Cd₃B₂Pb₃C₂ in P6̄m2 by AM05 → formation energy per atom 1.19 eV atom⁻¹
TaLiO₃ in P4/mbm by PBEsol → formation energy per atom -2.69 eV atom⁻¹; vs observed: TaLiO3 (rhombohedral, R3c): formation enthalpy -1416 kJ/mol (powder, 298 K, oxide melt solution calorimetry with thermochemical cycle)
Ni₈SiGe₇ in Pm by LDA (remark: doubtful: it includes the strain energy of another functional's geometry) → formation energy per atom -0.32 eV atom⁻¹
Co2Pd in I4/mcm by LDA (remark: doubtful: it includes the strain energy of another functional's geometry) → formation energy per atom 0.53 eV atom⁻¹
MoTiTaP₃ in P3m1 by PET-OMat-S (machine-learned potential) → formation energy per atom -0.88 eV atom⁻¹
BiNaS₂ in Cccm by PBEsol+D3 (remark: doubtful: it includes the strain energy of another functional's geometry) → formation energy per atom -0.90 eV atom⁻¹
V₂TiZrO₈ in Cm by PBE (remark: doubtful: it includes the strain energy of another functional's geometry) → formation energy per atom -2.82 eV atom⁻¹
Ti₂ZrHfO₈ in Cm by PBE → formation energy per atom -3.27 eV atom⁻¹
TiSb in Fm3̄m by PBE → formation energy per atom -0.31 eV atom⁻¹; vs observed: TiSb (P63/mmc): formation enthalpy -140.6 kJ/mol, or -0.7286 eV/atom (combustion calorimetry)
Sr₅Cl₂Br₈ in P4/n by PBE (remark: doubtful: it includes the strain energy of another functional's geometry) → formation energy per atom -2.28 eV atom⁻¹
Cu₆AgCo in P4/mmm by PBE → formation energy per atom 0.13 eV atom⁻¹
ScMn₂CrN in P4/mmm by rSCAN (remark: doubtful: it includes the strain energy of another functional's geometry) → formation energy per atom -0.13 eV atom⁻¹
NiCoMn₂Sb₂ in R3m by PBE → formation energy per atom -0.16 eV atom⁻¹
V4ZnPbC2 in P-6m2 by PBE → formation energy per atom -0.25 eV atom⁻¹
AlScN₂ in R3̄m by AM05 (remark: doubtful: it includes the strain energy of another functional's geometry) → formation energy per atom -1.54 eV atom⁻¹
CuLiO in I4/mmm by SevenNet-l3i5 (machine-learned potential) → formation energy per atom -1.20 eV atom⁻¹; vs observed: formation enthalpy -391.1 kJ/mol (powder, 298 K, HCl solution calorimetry at room temperature)
Mo₃Zr₃C₂N₄ in P3m1 by PET-MAD-S 1.6 (machine-learned potential) → formation energy per atom -0.77 eV atom⁻¹
Co₂SSe in P4mm by SevenNet-l3i5 (machine-learned potential) (remark: doubtful: it includes the strain energy of another functional's geometry) → formation energy per atom -0.37 eV atom⁻¹
Sc₅Lu₃S in P6̄2m by r2SCAN → formation energy per atom -0.44 eV atom⁻¹
NiIrGe in P6₃/mmc by PBEsol → formation energy per atom -0.22 eV atom⁻¹
Ta₂Se₈I in I422 by PBEsol (remark: doubtful: it includes the strain energy of another functional's geometry) → formation energy per atom -0.55 eV atom⁻¹
Zr₂VSe₆ in P3̄m1 by PBEsol (remark: doubtful: it includes the strain energy of another functional's geometry) → formation energy per atom -1.09 eV atom⁻¹
HfGe₃O₈ in C2/m by PBE (remark: doubtful: it includes the strain energy of another functional's geometry) → formation energy per atom -2.04 eV atom⁻¹
CsSnI2Br in Imma, C2/m order by PBEsol → formation energy per atom -1.20 eV atom⁻¹